Calculated properties

MnFePtNi in Pmmm, +1% biaxial strain in the (001) plane by PET-OMat-S (machine-learned potential) → E(ε) − E(0) 1.550 meV atom⁻¹, avg. in-plane stress (+ = tension) 1.812 GPa
cubic perovskite magnesium titanium trioxide by GGA-PBEsol → ν (Hill average) 0.295, polycrystalline longitudinal elastic wave velocity vl 9.325 km s⁻¹, polycrystalline transverse sound velocity 5.024 km s⁻¹, θD from elastic constants 751.0 K [measured: MgTiO3 (R-3): Debye temperature 687 K (from elastic constants, from the density and sound velocities measured by Liebermann); MgTiO3 (ilmenite structure, R-3): longitudinal speed of sound 8.38 km/s (polycrystal), transverse speed of sound 4.49 km/s (polycrystal)]
Ba3O9SnTi2 in P4/mmm, no. 123, at 16 GPa by AM05 → electron effective mass m* 0.59 m0
TiMo2ReS8 in P3m1, +2% biaxial strain in the (0001) plane by PBE+D3(BJ) → V/N 18 Å³/atom
Ge3Pb in P3m1, no. 156, on the lattice of SnGe3 by GGA-PBE → DOS within ~0.2 eV of EF 0.175 states/eV per atom, mean Fermi speed 4.196 10⁵ m/s
O6Si2Zr in C222, no. 21, +3% biaxial strain in the (001) plane by rigid-ion Morse (force field) → E(ε) − E(0) 8.141 meV atom⁻¹, avg. in-plane stress (+ = tension) 2.455 GPa
C12LiZn in P6/mmm, no. 191 by r²SCAN → enthalpy of formation 0.0 eV/atom
Co2AgCu2 in R-3m by MACE-MPA-0 (machine-learned potential) → bulk modulus B0 130 GPa